Computed values

When AgInSe2 (silver indium diselenide) (P3m1, #156) is calculated with r2SCAN, the D(E) averaged from about 0.2 eV below to about 0.2 eV above E_F is 0.165 states/eV per atom. We ran HSE06 on an Au5Zn4Al(110) slab (P4/mmm, #123) (8.9 Å thick layer) (remark: doubtful: it includes the strain energy of another functional's geometry) and found that its surface formation energy is 0.75 J/m^2. We ran HSE06 on the (10-10) surface of ScAuSn (P63mc) (7.8 Å film) and found that its D(E) averaged from about 0.2 eV below to about 0.2 eV above E_F is 0.423 states/eV per atom. When the (110) surface of YbPdBi (F-43m) (11.7 Å film) is calculated with r2SCAN+SOC, the surface formation energy is 0.93 J/m^2. We ran PBEsol on a RbAgGaF6(100) slab (C2, #5) (8.6 Å thick layer) and found that its D(E) averaged from about 0.2 eV below to about 0.2 eV above E_F is 0.584 states/eV per atom. When VAu3 (P63/mmc) is calculated with PBEsol (remark: not the ground state), the formation enthalpy is 0.05 eV/atom. We ran HSE06 on a TiRhPtZn(100) slab (I-4m2, #119) (6.0 Å thick layer) (remark: doubtful: it includes the strain energy of another functional's geometry) and found that its surface formation energy is 2.36 J/m^2. We ran HSE12 on a laurionite-type BaHOCl(010) slab (11.9 Å thick layer) and found that its computed E_g is 6.02 eV. When a NbPdSi(110) slab (Pnma, #62) (9.7 Å thick layer) is calculated with PBEsol, the surface formation energy is 2.51 J/m^2. When a SrCoZnP(101) slab (P4/nmm, #129) (3.5 Å thick layer) is calculated with HSE06 (remark: doubtful: it includes the strain energy of another functional's geometry), the surface formation energy is 0.88 J/m^2. We ran HISS on an InCu3O2(110) slab (Cmce, #64) (11.4 Å thick layer) and found that its VBM depth below vacuum is 4.90 eV. When the neutral point defect V_{S} (2-fold site) in Sb2S2Se (C2/m, #12) (30-site supercell) is calculated with HSEsol, the computed max. energy gap near E_F is 0.522 eV. As measured, Sb2S2Se (alloy, Pnma) has a band gap of 1.42 eV (film, optical transmission).